Computed values

We ran DFT (r2SCAN) on TiIrCoAl intermetallic in F-43m and found that its V/N is 13.4 Å³/atom.
When Ca2AuCuP2 in P-6m2 is calculated with vdW-DF2, the V/N is 21.5 Å³/atom.
When Ba2SH2 in P-3m1 (at 6 GPa) is calculated with SevenNet-0 (machine-learned potential), the V/N is 22.6 Å³/atom.
When MgZrCu4 in F-43m is calculated with DFT (PBEsol), the V/N is 14.1 Å³/atom.
We ran TM on the yttrium hafnium indium nitride Y2HfInN in P4/mmm and found that its V/N is 20.4 Å³/atom.
We ran PET-MAD-S 1.6 (machine-learned potential) on SrCaPt3Zn intermetallic in R3m and found that its V/N is 19.3 Å³/atom.
We ran PET-OMat-S (machine-learned potential) on the iridium bismuth phosphide IrBiP in P21/c and found that its V/N is 20.3 Å³/atom.
When the magnesium platinum gallium germanide Mg3PtGa3Ge2 in P-62m is calculated with DFT (LDA), the V/N is 16.9 Å³/atom.
Experimentally, unstrained FeNi3 (Pm-3m) has a volume of 11.14 Å³/atom (diffraction). When L12 FeNi3 in Pm-3m (+2.4% biaxial strain in the (001) plane) is calculated with MACE-MPA-0 (machine-learned potential), the V/N is 11.4 Å³/atom.
We ran DFT (r2SCAN) on Ca4O3F2 in C2/m and found that its V/N is 15.3 Å³/atom.
When Pb2Nb2O7 in C2/m is calculated with optPBE-vdW (remark: doubtful: it relaxed to a cell whose proportions differ from the given one's by over 8%), the V/N is 16.7 Å³/atom.
When VTa2N3 in R32 is calculated with PET-MAD-S 1.6 (machine-learned potential), the V/N is 10.2 Å³/atom.
As measured, unstrained Ba2LaRuO6 (P-1) has a volume of 15.59 Å³/atom (diffraction). We ran DFT (r2SCAN) on the barium lanthanum ruthenium oxide Ba2LaRuO6 in R-3 (+1% uniaxial strain along [0001]) (remark: not the ground state) and found that its V/N is 15.7 Å³/atom.
We ran hybrid DFT (HSE06) on AlGa2N2As in P3m1 and found that its V/N is 14.3 Å³/atom.
We ran DFT (r2SCAN) on Eu2O2Se in P-3m1 (-2% uniaxial strain along [11-20]) and found that its V/N is 18.5 Å³/atom.
We ran DFT (PBEsol) on the titanium rhodium germanide TiRh2Ge2 in Fmmm and found that its V/N is 15.7 Å³/atom.
We ran PET-OMat-S (machine-learned potential) on GeC in R3m and found that its V/N is 12.2 Å³/atom.
We ran DFT (r2SCAN) on the copper indium gallium sulfide Cu2InGaS4 in I-4 (+1.5% uniaxial strain along [110]) and found that its V/N is 20.0 Å³/atom.
When GeTi2SiSb2 in P-4m2 is calculated with DFT (r2SCAN), the V/N is 18.4 Å³/atom.
When the indium aluminum nitride In2AlN3 in P3m1 (-0.5% uniaxial strain along [0001]) is calculated with DFT (PBEsol), the V/N is 13.7 Å³/atom.
When Al2InNAs2 in Cm (at 8 GPa) is calculated with hybrid DFT (HSE06), the V/N is 17.9 Å³/atom.
When the lead cadmium iodide Pb2CdI6 in P-31m is calculated with rev-vdW-DF2, the V/N is 42.4 Å³/atom.
We ran hybrid DFT (HSE06) on AlGeP in P3m1 and found that its V/N is 21.4 Å³/atom.
When Sc2AsSe in R-3m is calculated with MACE-MPA-0 (machine-learned potential), the V/N is 20.7 Å³/atom.